* Rb$_{4}$HI$_{3}$ [Pm-3m, No. 221]: LDA formation energy -1.34 eV/atom
* Fr$_{4}$CuBr$_{3}$ [Cmmm, No. 65]: BLYP+SOC formation energy -1.31 eV/atom
* HfAu$_{2}$ [I4/mmm, No. 139]: OFR2 formation energy -0.61 eV/atom
* ZrSSe [P21/m]: MS2 (remark: doubtful: it includes the strain energy of another functional's geometry) formation energy -1.58 eV/atom
* MgPt$_{6}$Ga [P4/mmm, No. 123]: MACE-MPA-0 (machine-learned potential) formation energy -0.52 eV/atom
* Cu$_{10}$SnGe [C2/m, No. 12]: PBEsol formation energy 0.00 eV/atom
* Y$_{2}$AuIn [P4/mmm, No. 123]: PET-OMAD-S (machine-learned potential) formation energy -0.71 eV/atom
* LiSi [P3m1, No. 156]: LDA (remark: doubtful: it includes the strain energy of another functional's geometry) formation energy -0.11 eV/atom [measured: LiSi (I41/a): formation enthalpy -37 kJ/mol (at 298 K, from hydrogen sorption equilibria)]
* In$_{2}$Ga$_{2}$As$_{3}$P [C2, No. 5]: HSE06 formation energy -0.40 eV/atom
* Ca$_{3}$V$_{2}$O$_{8}$ [C2/m, No. 12]: r2SCAN+D3(BJ)-ATM formation energy -3.10 eV/atom [measured: Ca3V2O8 (R3c): formation enthalpy -3780 kJ/mol (298 K, thermochemical tables)]
* Ba$_{2}$AlBiO$_{6}$ [Fm-3m, No. 225]: r2SCAN+D3(BJ) formation energy -2.51 eV/atom
* Mn$_{2}$Fe$_{2}$HfZrSi$_{4}$ [C222, No. 21]: PET-OMat-S (machine-learned potential) formation energy -0.62 eV/atom
* ZnGa2SiP4 [I-42m]: MACE-MPA-0+D3(BJ) (machine-learned potential) formation energy -0.35 eV/atom
* TaVMoS6 [P3m1]: rVV10 formation energy -1.03 eV/atom
* SnSi$_{5}$ [Imm2, No. 44]: LDA formation energy 0.07 eV/atom
* Pd2Zn3 [R-3m]: PET-MAD-S 1.6 (machine-learned potential) formation energy -0.46 eV/atom
* Cs2Na2OIBr [I4mm]: rSCAN (remark: doubtful: it includes the strain energy of another functional's geometry) formation energy -1.57 eV/atom
* V$_{2}$Fe$_{3}$Al [P4/mmm, No. 123]: r²SCAN formation energy -0.14 eV/atom
* Mg2CdZnS4 [I-42m]: PET-OMAD-S (machine-learned potential) formation energy -1.07 eV/atom
* Sc$_{6}$WO$_{12}$ [R-3, No. 148]: SCAN+rVV10 formation energy -3.66 eV/atom [measured: formation enthalpy -6577.2 kJ/mol, or -3.5878 eV/atom]
* ZrTiSb$_{2}$ [R-3m, No. 166]: r²SCAN formation energy -0.54 eV/atom
* NaYBi$_{2}$O$_{6}$ [R3, No. 146]: PBEsol formation energy -1.79 eV/atom
* Sn$_{2}$TiTe$_{6}$ [C2/m, No. 12]: rVV10 formation energy -0.26 eV/atom
* TaNi$_{2}$Cu [Pmmm, No. 47]: LDA (remark: doubtful: it includes the strain energy of another functional's geometry) formation energy -0.14 eV/atom